TiAl8 [I4/mmm]
functional: DFT-HSE06
density of states within about 0.2 eV of the Fermi level: 0.442 states/eV per atom
elastic constant C11: 92.22 GPa
elastic constant C12: 118.5 GPa
elastic constant C13: 65.81 GPa
elastic constant C33: 160.7 GPa
elastic constant C44: 9.60 GPa

hexagonal SnS (tin monosulfide) [P6₃/mmc], under an applied pressure of 1.5 GPa
functional: DFT-HSE06
density of states within about 0.2 eV of the Fermi level: 0.158 states/eV per atom
mean Fermi velocity: 7.510 10⁵ m/s

Ba3RhC3N3 [P63/m]
functional: DFT-r2SCAN
volume: 21.6 Å³/atom

Rb2Pb2AsP [R3m], on the lattice of Cs2Pb2AsP
functional: evGW0@r²SCAN
calculated band gap: 0.42 eV

rhombohedral LiN₃ (lithium azide) [R-3m]
functional: G0W0+BSE
binding energy of the lowest direct exciton: 3.261 eV
refractive index at 589 nm with excitons: 1.696

triclinic C₁₄H₁₈Br₂At₂N₂ [P-1], under uniaxial strain of +1.5% in the [100] direction, other dimensions fixed
functional: DFT-r2SCAN
remark: doubtful
mean electron effective mass: 4.16 m_e

rhombohedral Ga₃In₂As₂Sb₃ [R3m]
functional: GAM
formation energy: -0.13 eV/atom

tetragonal scandium iridium ruthenium boride (ScIrRuB₂) [I-4m2]
functional: DFT-r2SCAN
volume: 12.2 Å³/atom

rhombohedral silver iridium chloride (Ag₂IrCl₆) [R-3]
functional: r²SCAN+D3(BJ)-ATM
density of states within about 0.2 eV of the Fermi level: 0.989 states/eV per atom

Mg3Cd2HgSe6 [P3m1], at 2 GPa
functional: DFT-HSE06
lattice constant a: 4.241 Å
lattice constant c: 20.60 Å
density: 5.033 g/cm³
mean distance to the nearest neighbour: 2.574 Å
shortest distance from Cd to its first shell of neighbours: 2.615 Å
longest distance from Cd to its first shell of neighbours: 2.634 Å

monoclinic C₇Si₅ [Pm]
functional: DFT (LDA)
calculated band gap: 0.00 eV

trigonal zirconium nickel gallium antimonide (Zr₂Ni₄GaSb) [P-3m1]
functional: DFT-PBEsol
density of states within about 0.2 eV of the Fermi level: 0.549 states/eV per atom
shear modulus (Hill average): 72.82 GPa
Young's modulus (Hill average): 190.6 GPa
elastic constant C11: 277.7 GPa
elastic constant C12: 135.9 GPa
elastic constant C13: 108.0 GPa

rhombohedral GaS (gallium(II) sulfide) [R-3m], under an applied pressure of 4 GPa
functional: DFT (LDA)
calculated smallest direct gap: 1.498 eV
experiment: GaS (3-layer polytype, R-3m): band gap 2.55 eV (film, room-temperature photoluminescence)

orthorhombic TaRhCu₂Ni₂ intermetallic [Imm2]
functional: DFT-r2SCAN
bulk modulus: 236 GPa

CdMnTe2 [R3m]
functional: DFT (LDA)
remark: not the ground state
formation energy: -0.12 eV/atom

triclinic ZrCaSiGeO₇ [P1], -1.6% (001) biaxial strain
functional: DFT-PBEsol
energy relative to the unstrained cell: 4.740 meV/atom
mean in-plane stress, positive in tension: -3.423 GPa

rhombohedral Zr₃Te₂Se [R32]
functional: DFT-PBEsol
volume: 22.1 Å³/atom

monoclinic FePTe [P2₁/c]
functional: DFT-PBEsol
mean electron effective mass: 1.06 m_e

tetragonal titanium vanadium platinum nitride (Ti₂VPtN) [P4/mmm], -1.5% (110) biaxial strain
functional: LDA (VWN)
density of states within about 0.2 eV of the Fermi level: 0.689 states/eV per atom

Pb2ScBiO6 [Fm-3m], on the lattice of Pb2ScNbO6
functional: DFT-r2SCAN
calculated smallest direct gap: 2.861 eV

fluorite titanium dioxide
functional: DFT-PBEsol
bulk modulus: 270 GPa
experiment: TiO2 (rutile, P42/mnm): bulk modulus 222 GPa (298 K)

Hg5SSeTe3 [R3m], +1.6% biaxial strain in the (0001) plane
functional: DFT-PBEsol
volume: 32.2 Å³/atom

cubic WPd₃ intermetallic [Pm-3n]
functional: EAM (force field)
longitudinal speed of sound in a polycrystal: 4.323 km/s
transverse speed of sound in a polycrystal: 1.676 km/s
elastic Debye temperature: 224.3 K

orthorhombic SiO₂ (silica) [Ama2], under an applied pressure of 12 GPa
functional: DFT-r2SCAN
mean electron effective mass: 0.49 m_e
experiment: SiO2 (amorphous): electron mass 0.5 m_e (film, tunnelling effective mass, thermally grown thin oxide, Fowler-Nordheim tunnelling)

rhombohedral As₂SeTe₂ [R-3m]
functional: DFT-HSE06
calculated smallest direct gap: 0.871 eV

tetragonal K₂CAs₂ [I4/mmm]
functional: DFT-r2SCAN
mean electron effective mass: 0.98 m_e

orthorhombic Ga₃InPSb₃ [Amm2]
functional: DFT-r2SCAN
remark: doubtful
extinction coefficient at 589 nm: 1.134

Ta2GaC MAX phase [P63/mmc], +2% biaxial strain in the (0001) plane
functional: DFT-r2SCAN
lattice constant a: 3.170 Å
lattice constant c: 13.29 Å
density: 12.74 g/cm³
mean distance to the nearest neighbour: 2.343 Å
shortest distance from C to its first shell of neighbours: 2.190 Å
longest distance from C to its first shell of neighbours: 2.190 Å
experiment: unstrained Ta2GaC (MAX phase, P63/mmc): a = 3.1, c = 13.57 Å; unstrained Ta2GaC (P63/mmc): density 13.05 g/cm³ (theoretical density from lattice parameters)

trigonal Mg₅ZnSe₄Te₂ [P3m1]
functional: LC-ωPBE
calculated smallest direct gap: 6.479 eV

tetragonal strontium lead tin oxide (SrPbSn₂O₆) [I-42m], +3% (100) biaxial strain
functional: DFT-HSE06
remark: doubtful: two programs disagree under PBEsol
energy relative to the unstrained cell: 20.69 meV/atom

tetragonal U₂Ir₂Sn intermetallic [P4/mbm]
functional: DFT-PBEsol
net magnetic moment: 0.36 μB/atom

B11 AuTi [P4/nmm], -1.6% [001] uniaxial strain
functional: DFT-r2SCAN
calculated band gap: 0.00 eV